Calculated properties

## PdF2 (space group Pa-3), Sb substituting for Pd, 1 in 8
r2SCAN results
a: 5.547 angstrom
average bond length at the dopant site (6 nearest neighbors): 2.191 angstrom
volume change per atom: 11.60 %

## thorium aluminum carbide Th2Al2C3 (space group Pnnm)
r2SCAN results
a: 5.434 angstrom
cell length b: 11.59 angstrom
lattice parameter c: 3.510 angstrom
crystal density: 8.321 g/cm^3
average distance from each atom to its closest neighbor: 2.189 angstrom
separation of the closest pair of atoms: 1.973 angstrom

## HfTi2Cr2N5 (space group R3m)
PBEsol results
a: 3.020 angstrom
lattice parameter c: 35.79 angstrom

## lithium rhodium gallium oxide LiRh4GaO8 (space group F-43m)
r2SCAN results
a: 8.472 angstrom

## Ca2ZnNSb (space group P21/m)
HSE06 results
a: 6.953 angstrom
cell length b: 4.026 angstrom
lattice parameter c: 8.289 angstrom
crystal density: 4.233 g/cm^3
average distance from each atom to its closest neighbor: 2.250 angstrom
conventional unit-cell parameter β: 108.0 degrees

## lithium iridium fluoride LiIrF6 (space group R-3)
r2SCAN results
a: 4.983 angstrom
lattice parameter c: 13.61 angstrom
experiment: a = 5.061, c = 13.626 Å (diffraction)

## BaAg2SiSe2Te2 (space group Fmm2)
HSE06 results
a: 10.17 angstrom
cell length b: 10.71 angstrom
lattice parameter c: 8.666 angstrom
crystal density: 5.593 g/cm^3
average distance from each atom to its closest neighbor: 2.608 angstrom
separation of the closest pair of atoms: 2.265 angstrom

## ordered Mg0.25Zn0.75S (space group P3m1)
PBEsol results
a: 3.831 angstrom
lattice parameter c: 25.18 angstrom

## D03 trimanganese silicide, rhodium-for-silicon substitution, with 12.5% rhodium
r2SCAN results
remark: doubtful: the cells may be in different spin or electronic states, so their differences needn't come from the stated change
a: 5.824 angstrom
average bond length at the dopant site (8 nearest neighbors): 2.546 angstrom
volume change per atom: 14.34 %

## RhAuSn2 (space group P-3m1)
r2SCAN results
a: 4.161 angstrom
lattice parameter c: 5.511 angstrom

## D022 Pd3In, gold-for-indium substitution, 1 out of 8
r2SCAN results
a: 4.081 angstrom
lattice parameter c: 7.648 angstrom
average bond length at the dopant site (12 nearest neighbors): 2.824 angstrom
volume change per atom: -0.373 %

## intermetallic ScCo4Al8 (space group I4/mmm)
r2SCAN results
a: 8.378 angstrom
lattice parameter c: 5.028 angstrom

## intermetallic Sc2CuAl (space group P4/mmm), zirconium-for-scandium substitution, with 6.25% zirconium
r2SCAN results
a: 3.237 angstrom
lattice parameter c: 6.953 angstrom
volume change per atom: -0.169 %

## La2PdAl2 (space group C2/m)
r2SCAN results
a: 10.90 angstrom
cell length b: 4.732 angstrom
lattice parameter c: 10.30 angstrom
crystal density: 6.013 g/cm^3
average distance from each atom to its closest neighbor: 2.810 angstrom
conventional unit-cell parameter β: 114.4 degrees

## cobalt iridium silicide CoIrSi4 (space group P4/mmm)
r2SCAN results
a: 3.802 angstrom
lattice parameter c: 5.725 angstrom

## intermetallic IrNi (space group I41/amd)
r2SCAN results
a: 3.638 angstrom
lattice parameter c: 7.510 angstrom
crystal density: 16.77 g/cm^3
average distance from each atom to its closest neighbor: 2.573 angstrom
separation of the closest pair of atoms: 2.573 angstrom

## intermetallic La2Au4Ag3 (space group Fmmm)
r2SCAN results
a: 5.540 angstrom
cell length b: 9.503 angstrom
lattice parameter c: 14.78 angstrom
crystal density: 11.86 g/cm^3
average distance from each atom to its closest neighbor: 2.904 angstrom
separation of the closest pair of atoms: 2.750 angstrom

## cadmium chromium tin oxide CdCr2SnO6 (space group R3)
r2SCAN results
a: 5.267 angstrom
lattice parameter c: 13.87 angstrom

## Ge1 Si2 Ti6 (space group P31m), manganese-for-titanium substitution (11-fold site), 1 out of 18
r2SCAN results
a: 6.884 angstrom
lattice parameter c: 3.468 angstrom
average bond length at the dopant site (11 nearest neighbors): 2.859 angstrom
volume change per atom: -0.214 %

## palladium indium arsenide Pd3In2As (space group Cmc21)
PBEsol results
a: 11.57 angstrom
cell length b: 6.824 angstrom
lattice parameter c: 5.602 angstrom
crystal density: 9.369 g/cm^3
average distance from each atom to its closest neighbor: 2.568 angstrom
separation of the closest pair of atoms: 2.456 angstrom

## hexagonal diplatinum silicide, nickel-for-platinum substitution (11-fold site), with 8.33% nickel
r2SCAN results
a: 6.518 angstrom
lattice parameter c: 3.547 angstrom
average bond length at the dopant site (11 nearest neighbors): 2.717 angstrom
volume change per atom: -1.221 %

## Pb7 S2 Se3 Te2 (space group P-1), iodine-for-selenium substitution (site 1 of 2), 1 out of 6
r2SCAN results
a: 4.455 angstrom
cell length b: 7.727 angstrom
lattice parameter c: 13.27 angstrom
average bond length at the dopant site (6 nearest neighbors): 3.371 angstrom
volume change per atom: 2.845 %

## lead tin selenide Pb5Sn2Se7 (space group P-1), bismuth-for-tin substitution, 1 out of 4
PBEsol results
a: 6.070 angstrom
cell length b: 7.441 angstrom
lattice parameter c: 9.596 angstrom
average bond length at the dopant site (6 nearest neighbors): 2.978 angstrom
volume change per atom: 0.714 %

## Hg2Ge2P3As (space group C2)
PBEsol results
a: 12.44 angstrom
cell length b: 5.753 angstrom
lattice parameter c: 5.786 angstrom
crystal density: 6.445 g/cm^3
average distance from each atom to its closest neighbor: 2.406 angstrom
conventional unit-cell parameter β: 117.3 degrees

## hafnium zirconium niobium sulfide HfZr2NbS8 (space group C2/m)
r2SCAN+D3(BJ) results
a: 13.26 angstrom
cell length b: 3.570 angstrom
lattice parameter c: 12.43 angstrom
crystal density: 4.551 g/cm^3
average distance from each atom to its closest neighbor: 2.514 angstrom
conventional unit-cell parameter β: 118.2 degrees

## Al3 As1 N2 (space group P63mc), magnesium-for-aluminum substitution (next to 4 N), 1 out of 24
r2SCAN results
a: 3.366 angstrom
lattice parameter c: 16.91 angstrom
average bond length at the dopant site (4 nearest neighbors): 2.113 angstrom
volume change per atom: 0.074 %

## intermetallic Nb6WZn (space group I4/mmm)
r2SCAN results
a: 4.623 angstrom
lattice parameter c: 12.98 angstrom

## intermetallic Pt2Ni2Cu5Al (space group C2), gold-for-copper substitution (next to 2 Al, 6 Cu, 2 Ni and 2 Pt), 1 out of 15
r2SCAN results
a: 4.474 angstrom
cell length b: 13.10 angstrom
lattice parameter c: 4.537 angstrom
average bond length at the dopant site (12 nearest neighbors): 2.665 angstrom
volume change per atom: 1.681 %

## PdAu (space group R-3m), Cu substituting for Au, 1 in 16
r2SCAN results
a: 2.841 angstrom
lattice parameter c: 13.79 angstrom
average bond length at the dopant site (12 nearest neighbors): 2.788 angstrom
volume change per atom: -1.048 %

## intermetallic Sc6Ir5 (space group Immm)
r2SCAN results
a: 4.562 angstrom
cell length b: 6.292 angstrom
lattice parameter c: 13.68 angstrom
crystal density: 10.41 g/cm^3
average distance from each atom to its closest neighbor: 2.763 angstrom
average nearest-neighbor distance around Ir (CN = 8): 2.777 angstrom

## ordered W0.5Mo0.5Se2 (space group R3m), iodine-for-selenium substitution (site 4 of 4), 1 out of 16
r2SCAN+rVV10 results
a: 3.319 angstrom
lattice parameter c: 39.81 angstrom
average bond length at the dopant site (3 nearest neighbors): 2.798 angstrom
volume change per atom: 2.049 %

## K3OBr (space group Pm-3m), S substituting for O, 12.5% S
HSE06 results
a: 5.324 angstrom
average bond length at the dopant site (6 nearest neighbors): 2.879 angstrom
volume change per atom: 6.011 %